With DFT-LDA, we obtain for Cd3In (Pm-3m) (remark: without LO-TO splitting) a highest Γ-point phonon frequency of 127 1/cm.

With DFT-LDA, we obtain for rock-salt zirconium monosulfide (remark: without LO-TO splitting) a highest Γ-point phonon frequency of 271 1/cm.

With DFT (PBEsol), we obtain for CuGaW2O6 (R3) (remark: without LO-TO splitting) a highest Γ-point phonon frequency of 641 1/cm.

With PET-MAD-S 1.6 (machine-learned potential), we obtain for ε-FeSi-type nickel monosilicide (uniaxial strain ∥ [001]: +1.2%) (remark: without LO-TO splitting) a highest Γ-point phonon frequency of 385 1/cm. In the lab, NiSi (Pnma) shows a highest zone-centre phonon of 398 cm⁻¹ (film, Raman scattering at room temperature).

Calculations on CdSiF6 (R-3) with hybrid DFT (HSE06) (remark: without LO-TO splitting) yield a highest Γ-point phonon frequency of 719 1/cm.

Calculations on CdSn3TeSSe2 (Amm2) (in the CdZn3TeSSe2 lattice) with SevenNet-0 (machine-learned potential) (remark: without LO-TO splitting) yield a highest Γ-point phonon frequency of 278 1/cm.

With DFT-LDA, we obtain for Ca2SnSe2S (Imm2) (remark: without LO-TO splitting) a highest Γ-point phonon frequency of 226 1/cm.

With DFT (PBEsol), we obtain for CoAl2 (Fm-3m) (in the PtAl2 lattice) (remark: without LO-TO splitting) a highest Γ-point phonon frequency of 253 1/cm.

With DFT (PBEsol), we obtain for BaSi2 (barium disilicide) (P6/mmm) (biaxial ε_∥ = -1%, (11-20) plane) (remark: without LO-TO splitting) a highest Γ-point phonon frequency of 436 1/cm. As measured, BaSi2 (orthorhombic, Pnma) has a highest zone-centre phonon of 486 cm⁻¹ (film, Raman microscopy).

Calculations on LaCu2In3 (P6/mmm) with DFT-LDA (remark: without LO-TO splitting) yield a highest Γ-point phonon frequency of 223 1/cm.

With MACE-MPA-0 (machine-learned potential), we obtain for CdSbP (C2) (remark: without LO-TO splitting) a highest Γ-point phonon frequency of 352 1/cm.

Calculations on In3BAl2Sb6 (Pmm2) with SevenNet-0 (machine-learned potential) (remark: without LO-TO splitting) yield a highest Γ-point phonon frequency of 502 1/cm.

Calculations on Bi2S2Te (I4/mmm) with hybrid DFT (HSE06) (remark: without LO-TO splitting) yield a highest Γ-point phonon frequency of 298 1/cm.

Calculations on CsMg4PAs2 (P4/mmm) (-2% biaxial strain in the (100) plane) with DFT-LDA (remark: without LO-TO splitting) yield a highest Γ-point phonon frequency of 330 1/cm.

Calculations on Na3WO3F3 (R3) with DFT (PBEsol) (remark: without LO-TO splitting) yield a highest Γ-point phonon frequency of 913 1/cm.

Calculations on Li6OTe2 (P-3m1) with PBEsol+D4 (remark: without LO-TO splitting) yield a highest Γ-point phonon frequency of 529 1/cm.